crystal  symmetry  case  functional  remark  result  measured
LuGaO₃(001) surface  C2/m, No. 12  thickness t = 6.0 Å  PBE+D3(BJ)  doubtful: it includes the strain energy of another functional's geometry  surface energy 1.56 J/m2  -
Mg₃ZnO₄  P4̄2m, No. 111  neutral vacant zinc site (Va_Zn), biaxial ε∥ = -1% on (001), 32 atoms/cell  DFT (PBE)  -  mean outward shift of the defect site's first shell of neighbours 0.272 Å; largest shift of a host atom 0.272 Å  -
Pb₃Sn₂Se₃S₂  Cm, No. 8  -  r2SCAN meta-GGA  -  formation energy -0.56 eV/atom  -
LiGaO₂(001) surface  I4₁/amd, No. 141  thickness t = 4.3 Å  DFT (PBEsol)  -  surface energy 1.18 J/m2  -
In₂TeSe  -  bromine at the tellurium position (Br_Te) in a sheet, on 1 of 9 sublattice sites  PET-MAD-S 1.6 (machine-learned potential)  -  substitution energy -0.36 eV  -
stishovite (SiO₂)  P4₂/mnm, No. 136  neutral interstitial oxygen (Oᵢ), 48-atom simulation cell, O-rich chemical potentials  PBE+D3  doubtful: it includes the strain energy of another functional's geometry  formation energy 5.84 eV  -
Ga₂TeSe  -  neutral gallium-on-selenium antisite (Ga_Se) in a sheet, 36-atom simulation cell  HSEsol  doubtful: the step to a band edge, which was taken from another method's bands, may not hold here  theoretical gap between filled and empty levels 0.247 eV  -
GaAl₄PAs₄(112̄0) surface  R3m, No. 160  thickness t = 8.0 Å  PET-OMAD-S (machine-learned potential)  -  surface energy 0.78 J/m2  -
Fe2B  I4/mcm  -  r2SCAN meta-GGA  -  density of states within about 0.4 eV of the Fermi level 0.467 states/eV per atom; spin polarisation near the Fermi level -45.65 %; largest spin moment on one atom 2.440 μB  ordered moment 1.9 μB (tetragonal CuAl2-type, for Fe)
SnSiGe2  R3m  -  DFT-LDA  doubtful: it includes the strain energy of another functional's geometry  formation energy 0.08 eV/atom  -
Zr₄CN₃  R3̄m, No. 166  hafnium at the zirconium position (Hf_Zr) (next to 3 C and 3 N), on 1 of 16 sublattice sites  DFT (PBE)  -  density of states within about 0.4 eV of the Fermi level 0.275 states/eV per atom  -
CuGaS₂  P3m1, No. 156  -  DFT (PBEsol)  -  lowest optical phonon at the zone centre (negative if imaginary) 57.27 cm⁻¹  -
LaCu₂Si₂(100) surface  I4/mmm, No. 139  thickness t = 8.2 Å  DFT (PBEsol)  -  mean distance to the nearest neighbour 2.500 Å; distance between the film's outermost nuclei 6.322 Å; shortest distance between two atoms 2.329 Å  -
WMoS₄  Pmma, No. 51  ultrathin sheet, N = 2 layers  DFT-LDA  -  electron affinity 4.23 eV  -
Bi2Sb2SeTe5  -  neutral Te-on-Sb antisite (next to 6 Te) in a sheet, 20-atom cell, from the pure elements  DFT (PBEsol)  -  formation energy 0.96 eV  -
CdZnO₂(112̄0) surface  P3m1, No. 156  thickness t = 3.4 Å  PBE+D4  -  theoretical band gap 1.52 eV  -